Computed values

## RbReO4 (space group I41/a)
r2SCAN results
formation energy: -2.0 eV/atom
experiment: formation enthalpy -1.905 eV/atom (evaluated thermochemical data)

## Ti4ZnInC2 (space group P-6m2)
r2SCAN results
formation energy: -0.7 eV/atom

## monoclinic sodium phosphanide (NaPH2) (space group No. 11)
r2SCAN+rVV10 results
formation energy: -0.3 eV/atom

## rock-salt LuTe (space group Fm-3m)
r2SCAN results
formation energy: -1.2 eV/atom

## Na6As2S7 (space group R3)
r2SCAN results
formation energy: -1.0 eV/atom

## tetragonal Mg3Rh5B2 (space group No. 127)
r2SCAN results
formation energy: -0.6 eV/atom

## tetragonal NaMnP (space group No. 129)
r2SCAN+rVV10 results
formation energy: -0.7 eV/atom

## WBe2B2 (space group P-3m1)
r2SCAN results
formation energy: -0.1 eV/atom